First-principles data

Q: What does OFR2 give for argutite (germania) ((110) biaxial strain, ε = -2.25%)?
A: The computed band-gap energy is 2.22 eV.
In experiments on unstrained GeO2 (rutile, P42/mnm), the band gap is 4.68 eV.

Q: What does DFT-HSE06 give for AgHg₂AlSe₄ (#121)?
A: The computed band-gap energy is 0.95 eV.

Task: estimate the rVV10 result for InGa₇Se₆S₂ (#156) (under uniaxial strain of +1% in the [112̄0] direction).
Answer: computed band-gap energy 0.22 eV

Task: estimate the DFT-r2SCAN result for CsTiO₆Cl (#149).
Answer: computed band-gap energy 1.71 eV

Task: estimate the DFT (LDA) result for KAg3ZrSe4 (P-43m) (+0.8% uniaxial strain along [110]).
Answer: computed band-gap energy 0.99 eV

Q: What does DFT-HSE06 give for SnZn₄S₅ (#44) (same cell size and shape as SnZn₄Se₅) (remark: doubtful: the cells may differ in a second way, such as a distortion that only some of them made, so their differences needn't come from the stated change)?
A: The computed band-gap energy is 2.31 eV.

Task: estimate the DFT-PBEsol result for CdScAsS (R3m) (remark: doubtful: it relaxed to a cell whose proportions differ from the given one's by over 8%).
Answer: computed band-gap energy 1.25 eV

Q: What does HISS give for α-ThSi2-type lanthanum disilicide?
A: The computed band-gap energy is 0.00 eV.
As measured, LaSi2 (I41/amd) has a band gap of 0 eV (a metal, no gap).

Task: estimate the DFT-r2SCAN result for Ga₃AlPAs₃ (#156).
Answer: computed band-gap energy 1.29 eV

Task: estimate the DFT-r2SCAN result for ZrCu2Hg (Fm-3m).
Answer: computed band-gap energy 0.00 eV

Task: estimate the GW (G0W0 from r2SCAN) result for YBiO₂I₂ (#99).
Answer: computed band-gap energy 3.20 eV

Q: What does LAK give for 10H-silicon carbide (#156)?
A: The computed band-gap energy is 2.82 eV.
In the lab, SiC (4H, P63mc) shows a band gap of 3.27 eV.